First-principles data

GGA-PBEsol run on cesium technetium fluoride (Cs2TcF6) (P-3m1, No. 164) finished: volume = 18 Å³ per atom [experiment: volume = 18.66 Å³/atom (200 K, diffraction)]
PET-OMAD-S (machine-learned potential) run on chalcopyrite AgInSe2 (I-42d), +1% biaxial strain in the (110) plane finished: volume = 28 Å³ per atom [experiment: unstrained AgInSe2 (I-42d): volume = 27.27 Å³/atom (diffraction)]
rVV10 run on C7H9NO2S (P1, No. 1) (remark: doubtful: the cell isn't fully relaxed) finished: volume = 10 Å³ per atom [experiment: volume = 10.14 Å³/atom (295 K, diffraction)]
HSE run on Ag2Sn3SiAs6 (P1) finished: volume = 26 Å³ per atom
r2SCAN+SOC run on AlMo (R-3m) finished: volume = 15 Å³ per atom
HSE06+D3 run on Sn2HfS2Se4 (Cm, No. 8), +2.4% uniaxial strain parallel to [010] finished: volume = 26 Å³ per atom
LDA run on CSe2 (Pa-3, No. 205), external pressure of 0.5 GPa finished: volume = 25 Å³ per atom
r²SCAN run on Mn3FeCo4 (P4/mmm) finished: volume = 11 Å³ per atom
GGA-PBEsol run on barite-type CrBaO4 finished: volume = 15 Å³ per atom [experiment: volume = 15.38 Å³/atom (diffraction)]
HSE run on B6PBi3Sb2 (P3m1), +0.8% uniaxial strain along [1-100] finished: volume = 18 Å³ per atom
PET-MAD-S 1.6 (machine-learned potential) run on Ga2AlAsN2 (C2221) finished: volume = 14 Å³ per atom
r2SCAN+D3(BJ) run on C4H15B11Br6Si (P-1, No. 2) (remark: doubtful: the cell isn't fully relaxed) finished: volume = 13 Å³ per atom [experiment: volume = 13.51 Å³/atom (150 K, diffraction)]
AM05 run on Hf5C4O (Immm, No. 71) finished: volume = 12 Å³ per atom
GGA-PBEsol run on Hf-Al compound HfAl8 (I4/mmm, No. 139) finished: volume = 17 Å³ per atom
PET-OMat-S+D3(BJ) (machine-learned potential) run on Sn3GeO8 (Pmmm, No. 47), under biaxial strain of +0.5% in the (010) plane finished: volume = 12 Å³ per atom
r²SCAN run on tungsten gallium phosphide (WGaP) (C2, No. 5), under biaxial strain of +3% in the (001) plane finished: volume = 15 Å³ per atom